Calculations on NbCu$_{2}$Al$_{3}$ (P4/mmm) with PBEsol (remark: without LO-TO splitting) yield a highest optical phonon frequency at Γ of 332 1/cm.
With MACE-MPA-0 (machine-learned potential), we obtain for HfTiPd (P4/nmm) (remark: without LO-TO splitting) a highest optical phonon frequency at Γ of 274 1/cm.
Calculations on AgSbS (C2/m) (at 1.5 GPa) with PBEsol (remark: without LO-TO splitting) yield a highest optical phonon frequency at Γ of 262 1/cm.
With r2SCAN, we obtain for V$_{5}$Ni (Cmmm) (remark: without LO-TO splitting) a highest optical phonon frequency at Γ of 306 1/cm.
With PET-OMAD-S (machine-learned potential), we obtain for ordered GeS$_{0.2}$Se$_{0.6}$Te$_{0.2}$ (R3m) (+1% biaxial strain in the (0001) plane) (remark: without LO-TO splitting) a highest optical phonon frequency at Γ of 236 1/cm.
With rVV10, we obtain for CaVBr5Cl (P1) (remark: without LO-TO splitting) a highest optical phonon frequency at Γ of 278 1/cm.
Calculations on VGaF$_{6}$ (R-3) (+2.25% biaxial strain in the (0001) plane) with PBEsol (remark: without LO-TO splitting) yield a highest optical phonon frequency at Γ of 632 1/cm.
With vdW-DF2, we obtain for GaAl$_{3}$N$_{3}$P (Amm2) (remark: without LO-TO splitting) a highest optical phonon frequency at Γ of 564 1/cm.
With WC, we obtain for dicobalt carbide (Pnnm) (-2.25% biaxial strain in the (001) plane) (remark: without LO-TO splitting) a highest optical phonon frequency at Γ of 742 1/cm.
With HSE06, we obtain for Cu$_{2}$CdGeS$_{2}$Se$_{2}$ (Fmm2) (remark: without LO-TO splitting) a highest optical phonon frequency at Γ of 359 1/cm.
With PET-OMat-S (machine-learned potential), we obtain for CaV$_{2}$O$_{5}$ (Pmmn) (remark: without LO-TO splitting) a highest optical phonon frequency at Γ of 897 1/cm. In the lab, it shows a highest zone-centre phonon of 956 cm⁻¹ (unpolarized infrared reflectivity).
Calculations on GaB$_{2}$N$_{2}$P (I-4m2) with PBEsol (remark: without LO-TO splitting) yield a highest optical phonon frequency at Γ of 926 1/cm.